DFT results

SnPbO$_{3}$ [Amm2] by DFT-LDA (remark: without LO-TO splitting) → ω$_{max}$(Γ) 675 cm-1
CoPdGe [P4/nmm] by SevenNet-0 (machine-learned potential) (remark: without LO-TO splitting) → ω$_{max}$(Γ) 267 cm-1
RuPtMn$_{2}$ [F$\bar{4}$3m] by MACE-MPA-0 (machine-learned potential) (remark: not the ground state; without LO-TO splitting) → ω$_{max}$(Γ) 168 cm-1
As$_{2}$Se$_{3}$, atomically thin sheet, -0.8% uniaxial strain along the shortest lattice vector by PET-MAD-S 1.6 (machine-learned potential) (remark: doubtful: it relaxed to a cell whose proportions differ from the given one's by over 8%; without LO-TO splitting) → ω$_{max}$(Γ) 285 cm-1
TaP [P$\bar{6}$m2], +1.2% biaxial strain parallel to (0001) by DFT-LDA (remark: without LO-TO splitting) → ω$_{max}$(Γ) 369 cm-1 [lab value: unstrained TaP (I41md): highest zone-centre phonon 411 cm⁻¹ (single crystal, Raman at room temperature)]
ZnAl$_{2}$ [P$\bar{3}$m1] by r²SCAN (remark: doubtful: the k-mesh, or the interpolation on it, may be too coarse; without LO-TO splitting) → ω$_{max}$(Γ) 288 cm-1
NaFeN [P6$_{3}$mc] by GGA-PBE (remark: without LO-TO splitting) → ω$_{max}$(Γ) 669 cm-1
Al$_{2}$O$_{3}$ [R3m], under biaxial strain of +1.5% in the (0001) plane, other dimensions fixed by SevenNet-l3i5 (machine-learned potential) (remark: without LO-TO splitting) → ω$_{max}$(Γ) 757 cm-1 [lab value: unstrained Al2O3 (corundum, R-3c): highest zone-centre phonon 751 cm⁻¹ (ceramic, Raman backscattering)]
YScGaN$_{3}$ [I4mm], lattice parameters set to YScInN$_{3}$ values by GGA-PBE (remark: without LO-TO splitting) → ω$_{max}$(Γ) 568 cm-1
HfS$_{2}$, atomically thin sheet by PET-OMat-S (machine-learned potential) (remark: without LO-TO splitting) → ω$_{max}$(Γ) 314 cm-1
Mg$_{4}$ZnO$_{5}$ [I4/mmm] by GGA-PBE (remark: without LO-TO splitting) → ω$_{max}$(Γ) 617 cm-1
Sn$_{2}$GeSe$_{6}$ [P$\bar{3}$1m] by SevenNet-0+D3(BJ) (machine-learned potential) (remark: without LO-TO splitting) → ω$_{max}$(Γ) 207 cm-1